Calculated properties

HISS gives BeCd3S2Se2 (R3m) a computed Eg^dir of 1.300 eV.
GAM predicts that LiCdAlTe3 (Cm) has a computed Eg^dir of 1.157 eV.
HSE06 predicts that MgHgS2 (P-4m2) has a computed Eg^dir of 2.111 eV.
HSE03 predicts that GaBP2 (R3m) (+3% uniaxial strain along [1-100]) has a computed Eg^dir of 1.560 eV.
HSE06 predicts that SrPdH6 (R-3m) (-2.25% uniaxial strain along [0001]) has a computed Eg^dir of 3.446 eV.
PBEsol gives BaGeP2 (I-42d) a computed Eg^dir of 0.551 eV.
HSE06 predicts that HgInBr (F-43m) has a computed Eg^dir of 2.610 eV.
HSE06 predicts that ScCuS2 (P-421m) has a computed Eg^dir of 1.804 eV. In experiments on ScCuS2 (P3m1), the smallest direct gap is 2.3 eV (optical absorption).
HSE06 gives ZnHgS2 (Pmn21) (+1.5% biaxial strain in the (001) plane, other dimensions held) a computed Eg^dir of 1.445 eV.
HSE06 predicts that AlB2As3 (I-4m2) (pressurized to 10 GPa) has a computed Eg^dir of 1.341 eV.
r2SCAN gives HfZr2SiO8 (I-42m) (at 10 GPa) a computed Eg^dir of 5.101 eV.
DD-RSH-CAM gives YScO3 (Imma) a computed Eg^dir of 6.432 eV.
PBE0@PBE predicts that Li4NCl (R-3m) (-1% biaxial strain in the (0001) plane) has a computed Eg^dir of 3.843 eV.
r²SCANh+SOC predicts that ordered Sn0.5Ge0.5S0.25Se0.75 (Pm) (+1% isotropic strain within the (001) plane) has a computed Eg^dir of 1.612 eV.
evGW0@PBEsol predicts that Na2YBiO4 (P2/m) has a computed Eg^dir of 3.670 eV.
PBEsol predicts that Cs2K3LiF6 (C2) has a computed Eg^dir of 5.358 eV.